Calculated properties

orthorhombic TlCaI₃ (Pnma, orthorhombic) by derived from HSE06, and from an estimate of Ce³⁺'s light (PBEsol ΔSCF and a learned potential's force constants, scaled to measurement) -> difference between the band gap and the estimated Ce³⁺ emission energy (E_g − E_em) 0.55 eV